{"compound": "β-cristobalite SiO2", "space_group": "I-42d, #122", "observed": "SiO2 (amorphous, fused silica): band gap 9.0 eV (298 K)", "method": "RPBE", "calculated electronic band gap [eV]": 6.24}
{"compound": "MgO", "space_group": "Fm-3m", "system": "+4.5% shear strain between [110] and [001]", "observed": "unstrained MgO (Fm-3m): band gap 7.8 eV", "method": "PBE0@PBE", "calculated electronic band gap [eV]": 6.96}